{"compound": "V4InZnC2", "space_group": "P-6m2, No. 187", "method": "HSE06 hybrid DFT", "computed VBM–CBM gap [eV]": 0.0}
{"compound": "wurtzite ZnO", "space_group": "P63mc", "system": "-3% biaxial strain in the (10-10) plane", "method": "PBEsol+U", "computed VBM–CBM gap [eV]": 2.0, "experimental value": "unstrained ZnO (P63mc): band gap 3.2 eV (300 K)"}
{"compound": "InAlMo2O8", "space_group": "P-3m1, No. 164", "system": "+1% biaxial strain in the (0001) plane, other dimensions held", "method": "DFT-LDA", "computed VBM–CBM gap [eV]": 3.4}
{"compound": "Ti2PdSi2", "space_group": "Immm, No. 71", "method": "HSE03", "computed VBM–CBM gap [eV]": 0.0}
{"compound": "BiNbO4 (bismuth niobate)", "space_group": "Pbcn, No. 60", "system": "on the lattice of BiVO4", "method": "PBEsol+U", "computed VBM–CBM gap [eV]": 2.3, "experimental value": "unstrained BiNbO4 (phase not stated): band gap 2.6 eV"}
{"compound": "AgGaS2 (silver gallium sulfide)", "space_group": "P3m1, No. 156", "method": "HSE06 hybrid DFT", "computed VBM–CBM gap [eV]": 1.8, "experimental value": "AgGaS2 (chalcopyrite, I-42d): band gap 2.76 eV"}
{"compound": "BaCu4As2", "space_group": "Cmmm", "system": "at 10 GPa", "method": "DFT-LDA", "computed VBM–CBM gap [eV]": 0.0}
{"compound": "ScZr2MgN", "space_group": "P4/mmm, No. 123", "system": "+2.4% biaxial strain in the (001) plane", "method": "HSE06 hybrid DFT", "computed VBM–CBM gap [eV]": 0.0}
{"compound": "FeCu5Pt2", "space_group": "I4/mmm", "method": "BEEF-vdW", "remark": "not the ground state", "computed VBM–CBM gap [eV]": 0.0}
{"compound": "reidite-type hafnium silicate", "system": "+2.4% biaxial strain in the (110) plane", "method": "HSE06 hybrid DFT", "computed VBM–CBM gap [eV]": 6.5, "experimental value": "unstrained HfSiO4 (amorphous): band gap 6.0 eV"}
{"compound": "SrAuIn2Ge", "space_group": "I4mm, No. 107", "system": "-0.5% uniaxial strain along [110]", "method": "HSE06 hybrid DFT", "computed VBM–CBM gap [eV]": 0.0}
{"compound": "VNi5", "space_group": "P-62m, No. 189", "method": "LAK", "computed VBM–CBM gap [eV]": 0.0}
{"compound": "zinc-blende cadmium selenide", "space_group": "F-43m, No. 216", "method": "HSE06 hybrid DFT", "computed VBM–CBM gap [eV]": 1.5, "experimental value": "band gap 1.7 eV (sphalerite, 300 K, direct)"}
{"compound": "Cd2Pb2STe3", "space_group": "P3m1, No. 156", "system": "on the lattice of Cd2Hg2STe3", "method": "revM11", "computed VBM–CBM gap [eV]": 4.9}
{"compound": "ordered YSn0.5Ge0.5", "space_group": "Pm, No. 6", "method": "r2SCAN+D3(BJ)", "computed VBM–CBM gap [eV]": 0.0}
{"compound": "Al2TeS2", "space_group": "Cc, No. 9", "method": "DD-RSH-CAM", "computed VBM–CBM gap [eV]": 2.4}
{"compound": "Na2SrGeBr6", "space_group": "R3, No. 146", "method": "MVS", "computed VBM–CBM gap [eV]": 4.2}
{"compound": "Cu3SbSe4", "space_group": "P-43m, No. 215", "system": "on the lattice of Cu3AsSe4", "method": "HSE06 hybrid DFT", "computed VBM–CBM gap [eV]": 0.0, "experimental value": "unstrained Cu3SbSe4 (I-42m): band gap 0.3 eV (direct, approximate)"}
{"compound": "In3Ga3As2Sb4", "space_group": "Pmm2, No. 25", "method": "EV93", "computed VBM–CBM gap [eV]": 0.0}
{"compound": "Ti4PdAg", "space_group": "Cmmm", "method": "DFT-LDA", "computed VBM–CBM gap [eV]": 0.0}
{"compound": "YAgS2", "space_group": "P3m1, No. 156", "method": "HSE06 hybrid DFT", "computed VBM–CBM gap [eV]": 3.1}
{"compound": "MgZr2Sn", "space_group": "P4/mmm", "method": "DFT-LDA", "computed VBM–CBM gap [eV]": 0.0}
{"compound": "Ni3C", "space_group": "R-3c", "system": "+2% uniaxial strain along [11-20], other dimensions held", "method": "DFT-LDA", "computed VBM–CBM gap [eV]": 0.0}
{"compound": "ReIr5", "space_group": "Cmmm, No. 65", "system": "-1.5% biaxial strain in the (001) plane", "method": "HSE06 hybrid DFT", "computed VBM–CBM gap [eV]": 0.0}
{"compound": "Ca2V2O7 (calcium pyrovanadate)", "space_group": "P-1, No. 2", "system": "+1.5% uniaxial strain along [010]", "method": "DFT-LDA", "computed VBM–CBM gap [eV]": 2.8, "experimental value": "unstrained Ca2V2O7 (P-1): band gap 2.67 eV (powder, UV-visible absorption edge)"}
{"compound": "Mg2CdZnO4", "space_group": "Pmmm, No. 47", "method": "r2SCAN+rVV10", "computed VBM–CBM gap [eV]": 1.5}
{"compound": "Lu3Si2N3O4", "space_group": "I-4m2, No. 119", "method": "AM05", "computed VBM–CBM gap [eV]": 1.6}
{"compound": "GaAl4SbAs4", "space_group": "Imm2, No. 44", "system": "at 6 GPa", "method": "HSE06 hybrid DFT", "computed VBM–CBM gap [eV]": 1.3}
{"compound": "RbLiZnS2", "space_group": "C2/c, No. 15", "method": "DD-RSH-CAM", "computed VBM–CBM gap [eV]": 4.8}
{"compound": "FeRh2Sn", "space_group": "I4/mmm, No. 139", "method": "HSE06 hybrid DFT", "computed VBM–CBM gap [eV]": 0.0}
{"compound": "In3Ga5As8", "space_group": "P3m1", "system": "on the lattice of In3Ga5Sb8", "method": "HSE06 hybrid DFT", "computed VBM–CBM gap [eV]": 0.0}
{"compound": "CaGaAsO", "space_group": "P63mc, No. 186", "method": "GGA-PBEsol", "computed VBM–CBM gap [eV]": 1.6}